[HSE06@PBE] scheelite-type PbWO4: calculated smallest direct gap = 4.839 eV [measured: band gap = 3.9 eV (scheelite)]
[PBE+rVV10L] Sn3CGe2(11-20) slab (No. 156), film thickness 8.3 Å (remark: doubtful: the gap is so narrow that the bands may be crossed or inverted): calculated smallest direct gap = 0.136 eV
[GGA-PBE] ordered Zr0.5Ti0.5O2 (No. 26): calculated smallest direct gap = 3.091 eV [measured: Zr0.5Ti0.5O2 (alloy, Pbcn): band gap = 3.65 eV (diffuse reflectance at room temperature)]
[HSE06@PBE] rock-salt YN(001) slab, film thickness 9.7 Å: calculated smallest direct gap = 1.358 eV [measured: bulk YN (Fm-3m): smallest direct gap = 1.45 eV (powder, optical absorption edge)]
[DFT-LDA] MgTe(110) slab (No. 216), film thickness 20.7 Å: calculated smallest direct gap = 2.250 eV [measured: bulk MgTe (F-43m): band gap = 3.6 eV]
[HSE06@PBE] InGaAlP3 (No. 8): calculated smallest direct gap = 2.264 eV
[PBE+D3(BJ)] 2H-WSSe (P63mc), sheet, 2 layers: calculated smallest direct gap = 1.197 eV [measured: WSSe (alloy, P63/mmc): optical gap = 1.77 eV (1 layer, micro-photoluminescence peak)]
[PBE+D3] SnO2(0001) slab (No. 154), film thickness 8.3 Å: calculated smallest direct gap = 1.762 eV [measured: bulk SnO2 (tetragonal, P42/mnm): band gap = 3.6 eV]
[HSE06@PBE] t-HfO2(100) slab, film thickness 3.6 Å: calculated smallest direct gap = 5.689 eV [measured: bulk HfO2 (monoclinic, P21/c): smallest direct gap = 5.61 eV (powder, 300 K, diffuse reflectance)]
[GGA-PBE] CdZn2O3(100) slab (No. 5), film thickness 15.3 Å: calculated smallest direct gap = 0.573 eV
[revPBE+D3(BJ)] CuPt-ordered GaAlAs2 (R3m), (11-20) surface, 6.0 Å film: calculated smallest direct gap = 0.411 eV
[r2SCAN meta-GGA] AlSc2N3 (No. 139): calculated smallest direct gap = 0.796 eV
[HSEsol] Janus SnSSe (No. 156), atomically thin sheet, 5-layer stack: calculated smallest direct gap = 1.322 eV
[r2SCAN meta-GGA] GaAl2P2As(11-20) slab (No. 156), film thickness 7.8 Å: calculated smallest direct gap = 1.760 eV
[HSE06@PBE] Ga3PAs2(010) slab (No. 44), film thickness 18.0 Å: calculated smallest direct gap = 1.628 eV
[GLLB-SC] CdHgZn2S4 (No. 156): calculated smallest direct gap = 1.607 eV
[GGA-PBEsol] InAlN2 (Pmc21): calculated smallest direct gap = 1.339 eV [measured: Al0.5In0.5N (alloy, wurtzite, P63mc): optical gap = 2.56 eV (film, sputtered on sapphire, degenerate n-type 10^20-10^21 cm-3, Burstein-Moss shifted)]
[HSEsol] In3PAs2(110) slab (No. 20), film thickness 11.4 Å: calculated smallest direct gap = 1.577 eV [measured: bulk In3PAs2 (alloy, F-43m): band gap = 0.7 eV (0 K, transmission edge and photoluminescence)]
[PBE0@PBE] hexagonal diamond Si (P63/mmc), (10-10) surface, 10.0 Å film, hydrogen-capped (remark: doubtful: differences from other cells or methods may come from unequal k-meshes, smearings or other settings): calculated smallest direct gap = 2.172 eV [measured: bulk Si (Fd-3m): smallest direct gap = 3.48 eV]
[PBE0@PBE] Bi2O2Se (No. 139): calculated smallest direct gap = 2.871 eV
[HSE06@PBE] H3OF (Pnma): calculated smallest direct gap = 9.044 eV
[GGA-PBEsol] Pb6S5Se(10-10) slab (No. 164), film thickness 3.6 Å: calculated smallest direct gap = 0.963 eV
[PBE0@PBE] monoclinic As2Se3 (No. 14), atomically thin sheet, 2-layer stack: calculated smallest direct gap = 3.218 eV [measured: bulk As2Se3 (phase not stated): smallest direct gap = 2.2 eV (single crystal, optical absorption and photoconduction)]
[HSE06 hybrid DFT] GeSb2Te4 (No. 160): calculated smallest direct gap = 0.407 eV
[HSE06@PBE] SrCa2F6(100) slab (No. 139), film thickness 7.8 Å: calculated smallest direct gap = 7.636 eV
[PBEsol+D3(BJ)] ordered InSe0.5S0.5 (No. 156), atomically thin sheet, 2-layer stack: calculated smallest direct gap = 1.142 eV
[HSE06@PBE] PbI2(001) slab (No. 136), film thickness 7.1 Å: calculated smallest direct gap = 2.283 eV [measured: bulk PbI2 (P-3m1): band gap = 2.32 eV (298 K, direct)]
[HSE06@PBE] Mg2OsH6(111) slab (No. 225), film thickness 15.3 Å: calculated smallest direct gap = 4.558 eV
[PBE0@PBE] cubic GaN: calculated smallest direct gap = 3.678 eV [measured: band gap = 3.3 eV (zincblende, low temperature)]
[PBE+D3] rock-salt CsF (Fm-3m), (110) surface, 12.8 Å film (remark: doubtful): calculated smallest direct gap = 4.831 eV
[HSE06+D3(BJ)] CdI2-type MgI2, atomically thin sheet, 1 layer thick: calculated smallest direct gap = 5.085 eV
[PBE0@PBE] orthorhombic MgGeN2(100) slab, film thickness 13.7 Å: calculated smallest direct gap = 3.465 eV [measured: MgGeN2 (Pna21): band gap = 4.28 eV (film, optical transmittance)]